First-principles data

* CaTaN₂ (space group No. 129): r2SCAN meta-GGA E_form -1.18 eV atom⁻¹ [experiment: CaTaN2 (R-3m): formation enthalpy -643.7 kJ/mol, or -1.668 eV/atom (powder, high-temperature oxide melt drop solution calorimetry)]
* MgZrN₂ (space group No. 141): an optimally tuned hybrid (PBE-based) short-range HFX fraction α_SR (tuned) 16.6 %, spread of the Wannier function used for tuning 1.98 Å²
* RbNaMg₂F₆ (space group No. 146): r2SCAN meta-GGA E_compound − E_competing phases 35 meV/atom
* HfRhSb (space group P63mc): r2SCAN meta-GGA net magnetic moment μ 0.00 μB per atom
* TeS₇ (space group No. 8): r2SCAN meta-GGA E_form 0.03 eV atom⁻¹
* Li2PtSi (space group P4/nmm): r2SCAN meta-GGA net magnetic moment μ 0.00 μB per atom
* lithium hexafluoroniobate (space group No. 148): r2SCAN meta-GGA r2SCAN electronic dielectric constant 2.30
* YBiTe (space group No. 129): optB86b-vdW E_form -1.06 eV atom⁻¹
* La₂GeI₂ (space group No. 166): r2SCAN+D4 electron density-of-states effective mass 2.53 m₀, smallest splitting between the lowest and next conduction bands near the conduction band minimum 1.53 eV, m*_e along the lightest axis 0.34 m₀, m*_e along the heaviest axis 40.14 m₀, splitting between the lowest and next conduction bands at the conduction band minimum 1.62 eV, density of states effective mass of holes m_dh 6.98 m₀
* YRuB₂ (space group No. 62): r2SCAN meta-GGA current spin polarisation (positive for majority spin) 0.0 %, lowest Drude plasma frequency in any crystal direction 2.02 eV, max. eigenvalue of the ω_p tensor 2.18 eV, ρ_0λ 22.5 10⁻¹⁶ Ω m², best-axis ρλ product 20.2 10⁻¹⁶ Ω m², ρλ along the worst axis 25.2 10⁻¹⁶ Ω m²
* CaBr2Cl4 (space group P2/m): r2SCAN meta-GGA E_form -1.15 eV atom⁻¹
* KLiCdSe₂ (space group No. 156): HSE06 hybrid DFT calculated E_gap 2.09 eV
* CaAu₂Al (space group No. 194): DFT (PBE) E_form -0.67 eV atom⁻¹
* tantalum monohydride (space group No. 216), element: H: PET-OMat, harmonic (on a structure that the potential relaxed and DFT didn't) frequency of the softest zone-centre optic mode with a machine-learning interatomic potential (negative when imaginary) 1304 cm⁻¹, maximum phonon frequency at Γ from a machine-learned interatomic potential (no NAC) 1304 cm⁻¹, phonon ω_min over cell-doubling q (ML potential, < 0 if imaginary) 74 cm⁻¹, frequency of the most unstable phonon mode with a machine-learned interatomic potential (negative, or 0 if all modes are stable) -46 cm⁻¹, maximum phonon frequency (machine-learning potential) 1378 cm⁻¹
* OsSiS (space group No. 31): DFT (PBEsol) volume 15.0 Å³/atom
* AgYTe2 (space group P3m1): r2SCAN+rVV10, averaged at 300 K mean hole effective mass m_h* 0.53 m₀
* NaBaCuO3 (space group P2/m): r2SCAN+rVV10 calculated E_gap 1.15 eV
* LiBeAs (space group No. 129): HSE06 hybrid DFT volume 14.3 Å³/atom [experiment: volume 14.57 Å³/atom (diffraction)]
* kesterite Na₂ZnSnS₄: r2SCAN+rVV10 density 3.11 g/cm^3, E_compound − E_competing phases 48 meV/atom, cohesive energy (E_coh) 3.45 eV atom⁻¹
* YNb₇Zn₂ (space group No. 123): r2SCAN meta-GGA room-temperature resistivity 73.1 μΩ cm
* SrY₃As₃ (space group No. 123): r2SCAN+rVV10 largest atomic magnetic moment 0.04 μB, μ_0M_s 0.03 T, abs((N_↑ − N_↓)/(N_↑ + N_↓)) at E_F 47 %, ferromagnetic stabilization energy relative to the lowest competing magnetic order 36 meV per magnetic atom
* Li₆PbSi (space group No. 123): r2SCAN meta-GGA calculated E_gap 0.00 eV
* Tl₂BaO₄ (space group No. 62): r2SCAN meta-GGA electron density-of-states effective mass 0.21 m₀, m*_e along the lightest axis 0.18 m₀, m*_e along the heaviest axis 0.27 m₀, splitting between the lowest and next conduction bands at the conduction band minimum 1.67 eV, density of states effective mass of holes m_dh 12.89 m₀, effective hole mass m_h* along the direction of smallest mass 3.34 m₀
* LaAlTeO₆ (space group No. 149), temperature: 300: Boltzmann equation in PET-MAD, on a structure that the potential relaxed and DFT didn't Tr(κ_L)/3 at room temperature (BTE, ML interatomic potential) 8.43 W/(m·K), largest principal value of the lattice thermal conductivity tensor at room temperature (machine learning interatomic potential, phonon BTE) 8.66 W/(m·K), lattice contribution to the thermal conductivity at room temperature, minimized over direction (Boltzmann equation, ML interatomic potential) 7.98 W/(m·K), lattice thermal conductivity anisotropy ratio κ_max/κ_min at room temperature (BTE, machine-learned potential) 1.09, isotopically pure mean κ_L at room temperature (MLIP, BTE) 8.47 W/(m·K), average phonon linewidth-to-frequency ratio at room temperature from the Boltzmann transport equation with a machine-learned interatomic potential 1.1 %